Computed values

With hybrid DFT (HSE06), we obtain for ZnSnSb2 (I-42d) a calculated largest energy gap near the Fermi level of 0.484 eV and a calculated energy of the lowest unoccupied state relative to the highest occupied state of 0.484 eV. When it is measured, the band gap is 0.4 eV. With GW (G0W0 from r2SCAN), we obtain for neutral V_O (site 1 of 2) in W₂SrO₆ (C2/m, no. 12) (27-atom simulation cell) a calculated largest energy gap near the Fermi level of 1.960 eV and a calculated energy of the lowest unoccupied state relative to the highest occupied state of 1.960 eV.